When SrPtSb [P-6m2] is calculated with DFT-PBEsol, the atomic volume is 26 Å³ per atom.
When InSiS3 [P-31m] is calculated with r2SCAN+D3(BJ), the atomic volume is 22 Å³ per atom.
When Zn2TiSnO6 [R3] is calculated with WC, the atomic volume is 11 Å³ per atom.
When InNiO3 [Pnma] is calculated with DFT-PBEsol (remark: doubtful), the atomic volume is 10 Å³ per atom.
When Ni2AuSn4 [R-3m] is calculated with DFT (r2SCAN), the atomic volume is 20 Å³ per atom.
When NbRhAl2 [Cmmm] is calculated with PET-OMat-S (machine-learned potential), the atomic volume is 15 Å³ per atom.
We ran DFT (r2SCAN) on Co5Ni4Ag3 [Cm] (remark: doubtful: it relaxed to a cell whose proportions differ from the given one's by over 8%) and found that its atomic volume is 13 Å³ per atom.
When r-TiAl2 is calculated with PET-MAD-S 1.6 (machine-learned potential), the atomic volume is 16 Å³ per atom. In the lab, TiAl2 (Cmmm) shows a volume of 16.09 Å³/atom (diffraction).
We ran SevenNet-l3i5 (machine-learned potential) on BaSrLa2F10 [I4/mmm] and found that its atomic volume is 16 Å³ per atom.
When Pt2NiSi4 [R-3m] is calculated with PET-OMat-S (machine-learned potential), the atomic volume is 15 Å³ per atom.
When Ta2Co3Au2 [R-3m] is calculated with MACE-MPA-0 (machine-learned potential), the atomic volume is 15 Å³ per atom.
We ran MACE-MPA-0 (machine-learned potential) on La2Sc4Ge3O2 [I4/mmm] and found that its atomic volume is 21 Å³ per atom.
We ran MACE-MPA-0 (machine-learned potential) on IrRhAl4 [C2/m] and found that its atomic volume is 14 Å³ per atom.
We ran MS-B86bl on Pd7BiAs2 [Fmmm] and found that its atomic volume is 17 Å³ per atom.
We ran HSE06+D3 on Sb2SnTe5 [P1] and found that its atomic volume is 40 Å³ per atom.
We ran DFT (r2SCAN) on CrRu [Pm-3m] and found that its atomic volume is 13 Å³ per atom.
We ran PET-MAD-S 1.6 (machine-learned potential) on CsRbBr2F12 [R-3m] and found that its atomic volume is 17 Å³ per atom.
We ran hybrid DFT (HSE06) on Ba2SrAlO [P4/mmm] and found that its atomic volume is 31 Å³ per atom.
We ran hybrid DFT (HSE06) on FrNa2Li2CuP2 [C2/m] and found that its atomic volume is 25 Å³ per atom.
When Hf5ZrRuS [P1] is calculated with DFT (r2SCAN), the atomic volume is 20 Å³ per atom.
We ran DFT-PBEsol on CrPd6Ru2 [Immm] (remark: doubtful) and found that its atomic volume is 14 Å³ per atom.
We ran r2SCAN+D3(BJ) on Pt8AgPd3Ge4 [Cm] and found that its atomic volume is 15 Å³ per atom.
When Pd6SnAs [C2/m] is calculated with MACE-MPA-0 (machine-learned potential) (remark: doubtful: this method may have relaxed the cell to another structure than the given one), the atomic volume is 16 Å³ per atom.
When Sc5Ag4Si [P4/mmm] is calculated with DFT-PBEsol, the atomic volume is 19 Å³ per atom.
We ran MACE-MPA-0 (machine-learned potential) on Ti2VTa3Ge3 [Amm2] and found that its atomic volume is 16 Å³ per atom.
We ran DFT (r2SCAN) on Ti5Fe4Ga [P4/mmm] and found that its atomic volume is 13 Å³ per atom.
When CaPdAl2Ge [Fmm2] is calculated with DFT-PBEsol, the atomic volume is 19 Å³ per atom.
When Ag2TlAsS4 [I222] is calculated with hybrid DFT (HSE06) (remark: doubtful), the atomic volume is 24 Å³ per atom.
We ran DFT (r2SCAN) on SrIn2S4 [I422] and found that its atomic volume is 26 Å³ per atom. Experiment gives SrIn2S4 (Fddd) a volume of 25.66 Å³/atom (diffraction).
We ran DFT-PBEsol on Fr2Ni3Te4 [Fmmm] and found that its atomic volume is 31 Å³ per atom.
When Sc3Ru2Ir [P-3m1] is calculated with DFT-PBEsol, the atomic volume is 16 Å³ per atom.
When Cs2PuO2Br4 [C2/m] is calculated with MACE-MPA-0 (machine-learned potential), the atomic volume is 38 Å³ per atom.